Simulation summary

vdW-DF2 run on CdBiO2F [P21/m] finished: cell volume per atom = 19 Å^3/atom
GGA-PBEsol run on ordered BeSn0.5Ge0.5Bi2 [I-4, tetragonal] finished: ΔHf = 0.2 eV per atom
GGA-PBEsol run on AgAlCu2Te4 [I-42m, tetragonal] finished: min. optical phonon freq. at Γ (imag. as negative) = 45.78 cm^-1
r²SCAN run on CdCs2S2 [Ibam, orthorhombic] finished: ΔHf = -1.2 eV per atom
GGA-PBEsol run on Al7P5Sb2 [R3m, rhombohedral] finished: ΔHf = -0.4 eV per atom
DFT-LDA run on B2S3 [P3_121, trigonal] finished: calculated band-gap energy = 1.8 eV [expt.: B2S3 (phase not stated): band gap = 3.7 eV]
HSE run on D022 Al3V, +3.6% [100]/[001] shear strain finished: calculated band-gap energy = 0.0 eV
optB86b-vdW run on Au3In [I4/mmm] finished: calculated band-gap energy = 0.0 eV
SCAN run on NbW [Cmme, orthorhombic] finished: DOS within ~0.2 eV of EF = 0.645 states/eV per atom, mean magnitude of the group velocity on the Fermi surface = 6.238 10⁵ m/s
PET-MAD-S 1.6 (machine-learned potential) run on CdBeTiSe4 [I-4] finished: min. optical phonon freq. at Γ (imag. as negative) = 58.45 cm^-1
r²SCAN run on ordered Hf2Sc0.5Ga0.5N [P-6m2, hexagonal], under uniaxial strain of +1% in the [1-100] direction finished: DOS within ~0.2 eV of EF = 0.467 states/eV per atom, energy difference ΔE with respect to the unstrained lattice = 1.159 meV per atom, stress along the uniaxial loading direction (positive for tension) = 2.353 GPa
rVV10 run on B20 CoGe, +0.75% biaxial strain parallel to (111) finished: calculated band-gap energy = 0.0 eV [expt.: unstrained CoGe (P213): band gap = 0 eV (metallic, no gap)]